First-principles data

Within PBE, a neutral H interstitial in stishovite (SiO2) [P42/mnm] (48-atom cell) is found to have a maximum atomic displacement in the host lattice of 0.177 Å.

Within SevenNet-l3i5 (machine-learned potential), C$_2$SiW [P6$_3$mc, #186] is found to have a bulk modulus K of 291 GPa.

Within PBE+D3(BJ), a 2D sheet of Mo2ReS5Se [No. 8] (1 layer) is found to have a mean NN distance of 2.395 Å, a thickness d from the bottommost to the topmost atom of 3.261 Å, a cell parameter a of 3.155 Å and a unit-cell edge length b of 16.71 Å.

GaAlO3 [R3c] was studied in PBE, where its calculated max. energy gap near E$_F$ equals 3.972 eV and its calculated E$_{LUMO}$ − E$_{HOMO}$ equals 3.972 eV. As measured, GaAlO3 (alloy, R-3c) has a band gap of 6.45 eV (film, XPS energy-loss onset).